Calculated properties

Compound; Space group; System; Functional; Remark; Result; measured
trigonal TiSnSe₄; P3m1; +2.25% [0001] uniaxial strain, lateral dimensions fixed; PBE+D3(BJ); -; "mean distance to the nearest neighbour 2.639 Å; shortest distance from Ti to its first shell of neighbours 2.587 Å; longest distance from Ti to its first shell of neighbours 2.594 Å"; -
cubic double perovskite strontium magnesium tungstate; -; -; GGA-PBEsol; -; "lattice constant a 7.901 Å; density 6.456 g/cm³; mean distance to the nearest neighbour 2.105 Å"; -
trigonal KTlCl₂; P3̄m1; -; r2SCAN meta-GGA; -; elastic Debye temperature 146.5 K; -
rhombohedral RuCo₃Si₄; R3; +1.5% biaxial (0001) strain at constant perpendicular cell length; GGA-PBE; -; "density of states within about 0.2 eV of the Fermi level 0.582 states/eV per atom; spin polarisation near the Fermi level -53.76 %; largest spin moment on one atom 0.302 μB; mean in-plane stress, positive in tension 6.657 GPa"; -
wurtzite cadmium telluride; -; -; Stillinger-Weber (force field); without LO-TO splitting; highest zone-center phonon 204 cm-1; CdTe (F-43m): highest zone-centre phonon = 141 cm⁻¹ (Raman scattering)
B1 lutetium nitride; -; biaxial ε_∥ = +1.6%, (001) plane; GGA-PBEsol; -; "density of states within about 0.2 eV of the Fermi level 0.013 states/eV per atom; energy relative to the unstrained cell 8.871 meV/atom; mean in-plane stress, positive in tension 6.710 GPa"; -
rhombohedral LiWO₃; R3̄c; -; r2SCAN+D3(BJ); without LO-TO splitting; highest zone-center phonon 831 cm-1; -
rhombohedral HfSiC₂; R3m; -; GLLB-SC; -; calculated band gap 2.42 eV; -
Mg2Co3Pd3C2; P-4m2; -; GGA-PBEsol; -; volume 12.1 Å³/atom; -
rhombohedral Fe₃Co₃Ga₂; R3̄m; -; GGA-PBE; "not the ground state; doubtful"; "density of states within about 0.2 eV of the Fermi level 1.062 states/eV per atom; spin polarisation near the Fermi level -21.81 %; largest spin moment on one atom 2.628 μB"; -
tetragonal CaAl₂; I4/mmm; -; PET-OMat-S (machine-learned potential); -; formation energy -0.12 eV/atom; CaAl2 (Fd-3m): formation enthalpy = -100 kJ/mol
orthorhombic Ti₂N₂O; Cmc2₁; +1.5% [100] uniaxial strain, lateral dimensions fixed; GGA-PBEsol; -; "energy relative to the unstrained cell 2.024 meV/atom; uniaxial stress, positive in tension 2.826 GPa"; -
rhombohedral GaAlO₃; R3̄; -; DFT-LDA; doubtful: it includes the strain energy of another functional's geometry; energy relative to the R32 order -8.917 meV/atom; -
rhombohedral Li₂Co₃TaO₈; R3̄m; -; GGA-PBEsol; -; hole mass (harmonic mean over directions) 2.684 m_e; -
orthorhombic ordered In₀.₅Ga₀.₅P; Pmn2₁; +2% strain applied along the [100] axis; GGA-PBEsol; -; volume 22.8 Å³/atom; -
tetragonal Al₃PAs₂; I4̄m2; +2.4% strain applied along the [001] axis; GGA-PBE; -; static dielectric constant 11.3; -